Calculated properties

La2W3O12 (C2/c) was studied in DFT (r2SCAN), where its crystallographic density Dx equals 6.56 g/cm3, its decomposition energy (negative if stable) equals -1 meV atom⁻¹ and its energy of cohesion equals 6.74 eV atom⁻¹. In the lab, it shows a density of 6570 kg/m³.
Within r²SCAN+rVV10, the (10-10) surface of NaNbTe2 (P63/mmc, No. 194) is found to have a surface energy of 0.50 J/m2.
The (10-10) surface of Hf2AlN MAX phase (P63/mmc) was studied in DFT (r2SCAN) (remark: on (10−10), next to Hf), where its activation barrier Ea for H2O(ads) dissociation calculated with the r2SCAN functional equals 0.26 eV and its r2SCAN transition-state energy for H2O dissociation equals -0.6 eV.
Within DFT (r2SCAN), Ti9C6Bi2 (P-31m) is found to have a crystallographic density Dx of 6.36 g/cm3, a decomposition energy (negative if stable) of 57 meV atom⁻¹, an energy of cohesion of 6.21 eV atom⁻¹ and an electronic density of states at the Fermi level N(EF) of 0.49 per eV per atom.
Within DFT (r2SCAN), Y6Ge4SiTe (Cmcm, No. 63) is found to have a bulk modulus of 76 GPa.
Within r²SCAN+U, Zn6Ni23FeO30 (Cm) is found to have a mean atomic volume of 9.3 Å³/atom.
Ti2W3N6 (P63/mcm, No. 193) was studied in DFT (r2SCAN), where its largest atom-resolved magnetic moment equals 0.53 Bohr magnetons, its saturation magnetisation μ_0M_s equals 0.00 T, its abs((N_↑ − N_↓)/(N_↑ + N_↓)) at EF equals 0.00 % and its energy of the lowest non-ferromagnetic order relative to the ferromagnetic state equals -10 meV per magnetic atom.
Neutral V_O in Cu2W4O11Te2 (I4/mmm, No. 139) (O-rich) was studied in DFT (r2SCAN), where its E_f equals 4.30 eV.
Within DFT (r2SCAN), MgZn5BeAl10GeO24 (Cm) is found to have a crystallographic density Dx of 4.60 g/cm3, a decomposition energy (negative if stable) of 26 meV atom⁻¹ and an energy of cohesion of 5.69 eV atom⁻¹.
NaLiGd2Mg2Si2O8F4 (I41/acd, No. 142) was studied in DFT (r2SCAN), where its crystallographic density Dx equals 4.79 g/cm3 and its energy of cohesion equals 5.89 eV atom⁻¹.
Lu2Cr3O12 (Fddd, No. 70) was studied in DFT (r2SCAN), where its bulk modulus equals 79 GPa.
Within DFT (r2SCAN), Sc3C2 (P3m1, No. 156) is found to have a formation energy of -0.60 eV atom⁻¹.
NaSnN (P63mc) was studied in r²SCAN+rVV10, where its mean atomic volume equals 17.4 Å³/atom. Experiment gives NaSnN (P63mc) a volume of 17.44 Å³/atom (220 K, diffraction).
GaAlS3 (Pnma) was studied in r²SCAN+rVV10, where its crystallographic density Dx equals 3.12 g/cm3, its decomposition energy (negative if stable) equals -3 meV atom⁻¹ and its energy of cohesion equals 4.24 eV atom⁻¹.
ZnBe3Se4 (I-42m, No. 121) was studied in r²SCAN+rVV10, where its crystallographic density Dx equals 4.63 g/cm3, its decomposition energy (negative if stable) equals 14 meV atom⁻¹ and its energy of cohesion equals 3.92 eV atom⁻¹.
CsCu4Sn2 (R-3m, No. 166) was studied in r²SCAN+rVV10, where its magnetization M equals 0.00 μB/atom.